Calculated properties

Compound & Symmetry & Case & Method & Remark & Result & lab value \\
\hline
BaLaNO & R3m & - & PBEsol+D3 & - & hole effective mass m$_{h}$* harmonically averaged over directions 1.106 m_0 & - \\
BeZnGe$_{2}$N$_{4}$ & Ama2 & - & r²SCAN & - & hole effective mass m$_{h}$* harmonically averaged over directions 1.272 m_0 & - \\
MgCuAgTiS$_{4}$ & I$\bar{4}$ & - & HSE06 & - & hole effective mass m$_{h}$* harmonically averaged over directions 1.198 m_0; E$_{mix}$ (ref. MgAg$_{2}$TiS$_{4}$ and MgCu$_{2}$TiS$_{4}$, both I$\bar{4}$) 0.623 meV per atom & - \\
Rb$_{2}$NaIrCl$_{6}$ & P$\bar{3}$m1 & - & r²SCAN & - & hole effective mass m$_{h}$* harmonically averaged over directions 3.025 m_0 & - \\
Li$_{2}$Ba$_{2}$BiSb & Imma & - & r²SCAN & - & hole effective mass m$_{h}$* harmonically averaged over directions 0.216 m_0; E$_{mix}$ (ref. LiBaBi and LiBaSb, both P4/nmm) 1.170 meV per atom & - \\
CsH2PO4 & Fdd2 & - & MGGAC & doubtful & hole effective mass m$_{h}$* harmonically averaged over directions 5.521 m_0 & - \\
RbHg$_{2}$InTe$_{4}$ & I222 & - & r2SCAN+D3(BJ)+SOC & doubtful & hole effective mass m$_{h}$* harmonically averaged over directions 0.780 m_0 & - \\
MgBeCd$_{2}$Te$_{4}$ & Cm & - & r²SCAN & - & hole effective mass m$_{h}$* harmonically averaged over directions 0.314 m_0 & - \\
Ge$_{2}$ZrF$_{8}$ & C2/m & sheet, 3-layer slab & HSE06 & doubtful & hole effective mass m$_{h}$* harmonically averaged over directions 1.696 m_0 & - \\
Li$_{2}$TeI$_{6}$ & R$\bar{3}$ & - & rVV10 & - & hole effective mass m$_{h}$* harmonically averaged over directions 1.700 m_0; Hill shear modulus 9.21 GPa; Young's modulus (Voigt–Reuss–Hill average) 23.47 GPa; single-crystal elastic constant C11 35.20 GPa; single-crystal elastic constant C12 10.91 GPa & - \\
Cs$_{2}$NaMnH$_{6}$ & P$\bar{3}$m1 & - & r2SCAN+rVV10 & doubtful & hole effective mass m$_{h}$* harmonically averaged over directions 7.074 m_0 & - \\
Hf$_{4}$Te$_{3}$SeH$_{4}$I$_{4}$ & R3m & - & r2SCAN+D3(BJ) & - & hole effective mass m$_{h}$* harmonically averaged over directions 0.622 m_0; E$_{mix}$ (ref. HfTeHI and HfSeHI, both R3m) 1.864 meV per atom & - \\
Bi$_{2}$Se$_{2}$Te & R3m & - & TASK & - & hole effective mass m$_{h}$* harmonically averaged over directions 0.329 m_0 & - \\
CdMn2Br6 & P-31m & sheet, 2 layers & HISS & doubtful & hole effective mass m$_{h}$* harmonically averaged over directions 0.801 m_0 & - \\
Sr2PbZr3F18 & Immm & - & r²SCAN & doubtful & hole effective mass m$_{h}$* harmonically averaged over directions 1.633 m_0 & - \\
Pb12S10TeSe & C2/m & - & r²SCAN & doubtful & hole effective mass m$_{h}$* harmonically averaged over directions 0.150 m_0 & - \\
K$_{2}$PtSb$_{2}$ & Cmcm & - & SCAN+rVV10 & doubtful & hole effective mass m$_{h}$* harmonically averaged over directions 1.623 m_0 & - \\
KAsSeO$_{6}$ & P312 & - & PBEsol & doubtful & hole effective mass m$_{h}$* harmonically averaged over directions 5.843 m_0 & - \\
CuBi$_{3}$O$_{6}$ & P2/m & - & optB86b-vdW & doubtful & hole effective mass m$_{h}$* harmonically averaged over directions 2.418 m_0 & - \\
PdSe6I2 & P-1 & sheet, 2 layers & rVV10 & - & hole effective mass m$_{h}$* harmonically averaged over directions 1.266 m_0 & - \\
LuCuO$_{2}$ & R$\bar{3}$m & - & AM05 & doubtful & hole effective mass m$_{h}$* harmonically averaged over directions 1.346 m_0 & - \\
BiSb$_{3}$P$_{4}$S$_{4}$ & P1 & - & r2SCAN+rVV10 & - & hole effective mass m$_{h}$* harmonically averaged over directions 0.386 m_0 & - \\
BiYO3 & Pna21 & - & r²SCAN & doubtful & hole effective mass m$_{h}$* harmonically averaged over directions 2.201 m_0 & - \\
RbBaBr3 & Pmmn & - & vdW-DF3-opt2 & doubtful & hole effective mass m$_{h}$* harmonically averaged over directions 2.650 m_0 & - \\
KSeO$_{4}$F & P$\bar{1}$ & - & PBEsol & doubtful & hole effective mass m$_{h}$* harmonically averaged over directions 7.180 m_0 & - \\
MgHg$_{2}$S$_{3}$ & Imm2 & - & optB86b-vdW & - & hole effective mass m$_{h}$* harmonically averaged over directions 0.220 m_0 & - \\
pyrochlore scandium disilicate & - & - & r²SCAN & - & hole effective mass m$_{h}$* harmonically averaged over directions 1.408 m_0; Hill shear modulus 164.6 GPa; Young's modulus (Voigt–Reuss–Hill average) 409.7 GPa; single-crystal elastic constant C11 533.2 GPa; single-crystal elastic constant C12 135.0 GPa; single-crystal elastic constant C44 144.8 GPa & Sc2Si2O7 (beta (type C), C2/m): Young's modulus = 229 GPa (ceramic, 300 K, nanoindentation) \\
Al4AsSb3 & I-42m & - & OFR2 & - & hole effective mass m$_{h}$* harmonically averaged over directions 0.211 m_0 & - \\
Sc$_{2}$CF$_{2}$ & R$\bar{3}$m & - & r2SCAN+D3(BJ) & doubtful & hole effective mass m$_{h}$* harmonically averaged over directions 1.071 m_0 & - \\
Sr$_{8}$Te$_{3}$SeH$_{8}$ & C2/m & - & HSE06 & doubtful & hole effective mass m$_{h}$* harmonically averaged over directions 0.631 m_0 & - \\
Pb$_{2}$ClF$_{5}$ & I4mm & - & HSE06 & - & hole effective mass m$_{h}$* harmonically averaged over directions 0.765 m_0 & - \\
Cu$_{4}$Bi$_{4}$Hf$_{2}$O$_{8}$SeS$_{3}$ & Amm2 & - & r²SCAN & doubtful & hole effective mass m$_{h}$* harmonically averaged over directions 0.820 m_0 & - \\